Simulation summary

crystal, space group, system, expt., theory, remark, cell volume per atom [Å³ per atom]
Ti2NiCu, P4/mmm, -, -, PBE, -, 14.0
Pb2TiSnO6, P4/mmm, under 2.5 GPa pressure, -, MACE-MPA-0 (machine-learned potential), -, 13.0
ZrPtSe4, C2/m, -, -, LDA, -, 21.7
CoNiAl2, P4/mmm, -, -, MACE-MPA-0 (machine-learned potential), -, 11.8
Sr2HfNbO6, P4/mmm, -, -, PBE, -, 13.8
NbSi7C8, P3m1, -, -, PBEsol, -, 10.8
GeBi2Sb2Te7, P3m1, +3% isotropic strain within the (0001) plane, -, rev-vdW-DF2, -, 33.3
ThB2C, R-3m, -, -, r2SCAN, -, 12.4
rock-salt SnS, Fm-3m, -, volume = 24.39 Å³/atom (diffraction), r2SCAN, -, 24.5
A15 V3Ga, Pm-3n, -, -, SevenNet-0 (machine-learned potential), -, 13.7
ZrMo3N4, P-3m1, -, -, PET-OMat-S (machine-learned potential), -, 10.6
Ta4PBr, P4mm, -, -, vdW-DF-cx, -, 18.5
B2 CoAl, -, under 6 GPa pressure, -, EAM (force field), -, 12.6
Ga2AlAs3, I-4m2, -, -, GFN1-xTB (tight binding), -, 23.2
LiVO2, I41/amd, uniaxial [110] strain of -2.4%, -, PBE, -, 8.7
PdSn4, Ccce, -, volume = 23.55 Å³/atom (diffraction), r2SCAN, -, 24.1
Rh, Fd-3m, -, Rh (Fm-3m): volume = 13.75 Å³/atom (diffraction), r2SCAN, doubtful, 14.9
HfTiNiSi2, I-4m2, -, -, SevenNet-l3i5 (machine-learned potential), -, 15.1
AgCu2Sb, F-43m, under 6 GPa pressure, -, MACE-MPA-0 (machine-learned potential), -, 16.1
CsCl-type CsF, Pm-3m, -, CsF (Fm-3m): volume = 27.11 Å³/atom (diffraction), PBEsol, -, 23.0
Ni, -, "collinear AFM, moments changing sign from one (111) plane to the next", Ni (Fm-3m): volume = 10.94 Å³/atom (diffraction), PBE, -, 10.8
NiCdO4, Amm2, under 15 GPa pressure, -, PBE+D3(BJ), -, 9.9
ordered Sn1.5Ge1.5N4, Pm, -, -, PET-OMat-S+D3(BJ) (machine-learned potential), -, 14.3
Au3Cu5Sb8, P-3m1, -, -, vdW-DF-cx, -, 21.2